Calculated properties

A15 V3Ge [Pm-3n, no. 223] (on the lattice of V3Si) was studied in GGA-PBEsol, where its net magnetic moment equals 0.00 μB per atom. Within GGA-PBEsol, Zr3HfSi4 [Pm, no. 6] (on the lattice of HfTi3Si4) is found to have a mean distance to the nearest neighbour of 2.481 Å and a mean distance from the Zr site to its 7 nearest neighbours of 2.644 Å. CsOs2O6 [Fd-3m] (at 12 GPa) was studied in r²SCAN, where its density of states within about 0.4 eV of the Fermi level equals 0.534 states/eV per atom. Cu2CdSnO4 [P-3m1] (-3% uniaxial strain along [1-100]) was studied in GGA-PBEsol, where its mean transverse strain equals 0.847 %. Within SevenNet-l3i5 (machine-learned potential), TaWC2 [P4/mmm] is found to have a volume of 10.9 Å³ per atom. Within GGA-PBEsol, BaPI [Cc, no. 9] (-2.4% biaxial strain in the (100) plane) is found to have a strain normal to the (100) plane of 2.977 %. Within GGA-PBE, PtSiCSn [P3m1] is found to have a density of states within about 0.4 eV of the Fermi level of 0.337 states/eV per atom. Within Stillinger-Weber (force field), Hg4ZnSe5 [R3m] is found to have a shear modulus (Hill average) of 19.86 GPa, a Young's modulus (Hill average) of 53.14 GPa, an elastic constant C11 of 87.42 GPa, an elastic constant C12 of 42.74 GPa, an elastic constant C13 of 37.50 GPa and an elastic constant C33 of 82.42 GPa. Within GGA-PBEsol, PbSi7C8 [R3m, no. 160] (-0.5% biaxial strain in the (0001) plane) is found to have a strain normal to the (0001) plane of 0.130 %. face-centered cubic Pt was studied in CHGNet 0.3.0 (machine-learned potential), where its bulk modulus equals 237 GPa. As measured, Pt (Fm-3m) has a bulk modulus of 277 GPa (fcc). Within GGA-PBE, Ni3CoSi8 [Cmmm, no. 65] is found to have a lattice constant a of 7.652 Å, a lattice constant b of 10.77 Å, a lattice constant c of 3.833 Å, a density of 4.831 g/cm³ and a mean distance to the nearest neighbour of 2.323 Å. SnTe [R-3m, no. 166] was studied in LDA, where its volume equals 31.4 Å³ per atom. Experiment gives SnTe (Fm-3m) a volume of 31.55 Å³/atom (diffraction).